Calculated properties

formula	space group	case	method	theoretical energy gap [eV]	experiment
Ca2CrRe2O12	P21, no. 4	-	DD-r²SCANH with spin-orbit coupling	5.7	-
Mg4AuV3O12	I-42d	-	hybrid DFT (HSE06)	2.9	-
Sc2Ti5O13	C2/c, no. 15	-	hybrid DFT (HSE06)	4.2	-
Ca4GeTe5	R-3m	-	r²SCANh	2.3	-
La2SnO5	Pnma, no. 62	-	hybrid DFT (HSE06)	4.6	-
CaSnO3	R-3, no. 148	-	hybrid DFT (HSE06)	4.8	band gap = 4.4 eV (powder, optical absorption)
LiMgBS3	Cc	-	HSEsol	3.7	-
K2Pd3Te4	P6222, no. 180	-	hybrid DFT (HSE06)	1.0	-
ordered Mg5.5Zn0.5NO10H7F4	P1, no. 1	-	hybrid DFT (HSE06)	4.7	-
ZnGa6	R-3, no. 148	-	DFT (r2SCAN)	0.0	-
NaCaN	Pnma	-	DFT (r2SCAN)	1.4	-
ScBeB	P63/mmc, no. 194	-	r²SCAN+rVV10	0.0	-
Ba4AlVO8	Pc	-	hybrid DFT (HSE06)	4.1	-
Al2Te3	Imm2	start: r²SCAN	GW (G0W0 from r²SCAN)	2.2	Al2Te3 (phase not stated): band gap = 2.5 eV
CuSbTeSe	P3m1, no. 156	-	hybrid DFT (HSE06)	1.1	-
BaMg2Sb2	P-3m1, no. 164	-	DD-r²SCANH with spin-orbit coupling	1.4	-
Mg7Ti9N16	P-42m	-	DFT (r2SCAN)	0.0	-
CaAl3(NO2)F12	C2/m, no. 12	-	r²SCAN+rVV10	3.8	-
BeAl4	I4/m	-	DFT (r2SCAN)	0.0	-
2H-WTe2	-	-	hybrid DFT (HSE06)	1.2	WTe2 (1T' monolayer, Pmn21): band gap = 0.06 eV (monolayer, film, doped, ARPES)
Li2MgS2	P-3m1, no. 164	-	hybrid DFT (HSE06)	4.6	-
K2PbF6	P-3m1	-	r²SCAN0	7.0	-
TiBr2	P63/mmc, no. 194	-	HSE06+D3	1.8	-
CsPbAs	P63mc	-	hybrid DFT (HSE06)	0.7	-